{"compound": "ZnIn2S4", "system": "point defect Cu_Zn in a sheet, +1.2% in-plane biaxial strain, 1 in 4 substituted", "method": "PBE+D3(BJ)", "lattice parameter a [Å]": 3.962, "thickness between the outermost atoms [Å]": 9.298, "average distance from the impurity site to the 3 nearest atoms [Å]": 2.302, "per-atom area change ΔA/A0 [%]": 0.000}
{"compound": "rhombohedral NiFe", "space_group": "R-3m", "method": "GGA-PBEsol", "average volume per atom [Å^3/atom]": 11, "expt.": "NiFe (P4/mmm): volume = 11.49 Å³/atom (diffraction)"}
{"compound": "Ti2GeO6", "space_group": "C2", "method": "GGA-PBEsol", "static εr": 7}
{"compound": "La2NiS4", "space_group": "I4/mmm", "system": "(100) surface, 4.7 Å film", "method": "PW91", "remark": "doubtful: it includes the strain energy of another functional's geometry", "surface formation energy [J/m²]": 0.4}
{"compound": "rhombohedral Sn2GeSi", "space_group": "R3m", "method": "GGA-PBEsol", "remark": "without LO-TO splitting", "highest optical phonon frequency at Γ [cm^-1]": 323}
{"compound": "orthorhombic CaPbTi2O6", "space_group": "Pmm2", "system": "point defect V_O[0] (site 4 of 4), 30 atoms per supercell, pure elements as reference", "method": "LAK", "remark": "doubtful: it includes the strain energy of another functional's geometry", "formation enthalpy [eV]": 5.5}
{"compound": "orthorhombic CrGe2Se2S", "space_group": "Immm", "method": "LDA", "net magnetic moment μ [Bohr magnetons per atom]": 0.7}
{"compound": "Cu2Sb", "system": "thin (001)-oriented layer, thickness ≈ 12 Å, Pb substituted for the outermost Sb", "method": "optB88-vdW", "vacuum work function [eV]": 4.0}
{"compound": "hexagonal BAs", "space_group": "P6_3/mmc", "system": "free-standing 2D crystal, 2-layer", "method": "r²SCAN+rVV10", "electron affinity χ [eV]": 4.6}
{"compound": "monoclinic Cu2AgTeS3Cl", "space_group": "Cm", "method": "GGA-PBE", "E_f [eV per atom]": -0.2}
{"compound": "zinc blende AlSb(110)", "system": "4.4 Å thick", "method": "GGA-PBE", "electron affinity χ [eV]": 3.7, "expt.": "electron affinity = 3.65 eV (single crystal, (110) face, photoelectric threshold minus gap)"}
{"compound": "orthorhombic In4GaAs5(100)", "space_group": "Imm2", "system": "6.5 Å thick", "method": "GGA-PBE", "theoretical band gap [eV]": 0.5, "expt.": "In0.8Ga0.2As (alloy, zinc blende, F-43m): band gap = 0.55 eV (film, 77 K, photoluminescence)"}
{"compound": "rhombohedral RhF3", "space_group": "R-3c", "method": "vdW-DF-C09", "theoretical widest band gap in the vicinity of the Fermi level [eV]": 0.852, "theoretical HOMO-LUMO energy gap ΔEHL [eV]": 0.852}
{"compound": "monoclinic Ga4AlP2As3", "space_group": "Cm", "system": "point defect Se_As (site 2 of 3), on 1 of 9 sublattice sites", "method": "PBEsol+D3", "remark": "doubtful: it includes the strain energy of another functional's geometry", "substitutional energy [eV]": 0.3}
{"compound": "TiSe", "system": "(001) film, about 9 Å thick, with B for the outermost Se", "method": "r²SCAN", "remark": "doubtful", "vacuum work function [eV]": 4.3}
{"compound": "BiCuSeO", "space_group": "P4/nmm", "method": "revPBE", "theoretical Eg^dir [eV]": 0.359}